Computed values

In the lab, unstrained TiSe2 (P-3m1) shows a volume of 21.60 Å³/atom (diffraction). PBE+D3(BJ) predicts that 1T-TiSe2 [P-3m1] (+0.5% biaxial strain in the (0001) plane) has a V/N of 21 Å³/atom.
DFT (LDA) gives orthorhombic lead bismuth tantalum oxide (Pb2BiTaO6) [Pmm2] a V/N of 16 Å³/atom.